Simulation summary

- Ag2HgSnSSe3 (space group Cm): GGA-PBEsol lowest zone-center optical phonon frequency (negative if imaginary) 21.24 cm^-1
- Ag2MnPbTe4 (space group I-42m): PET-OMat-S (machine-learned potential) lowest zone-center optical phonon frequency (negative if imaginary) 31.65 cm^-1
- β-HgS, (001)-plane biaxial strain: +3%, cell clamped out of plane: TPSS theoretical E_g 0.0 eV; vs experiment: HgS (F-43m): optical gap = 0.54 eV (film, absorption edge from transmission and reflection)
- CaCd2C3N6 (space group C2/m): mTASK effective mass of electrons 0.92 m_e
- RbBrF6 (space group R-3m), (10-10) biaxial strain, ε = +1.5%: HSE cell parameter along the c axis 7.924 Å, density ρ 3.231 g cm⁻³, average nearest-neighbor distance 2.005 Å, minimum distance from F to its nearest neighbors 1.861 Å, maximum first-shell bond length around fluorine 1.862 Å, out-of-plane strain ε_⊥ for the (10-10) orientation -0.948 %
- Ca2Mg4Te3S3 (space group C2/m): DSH theoretical E_g 2.6 eV
- NbMo3Al4 (space group Pm): HSE12+SOC theoretical E_g 0.0 eV
- Al2NP (space group P3m1), (11-20) biaxial strain, ε = +0.8%: r²SCAN lowest zone-center optical phonon frequency (negative if imaginary) 160.9 cm^-1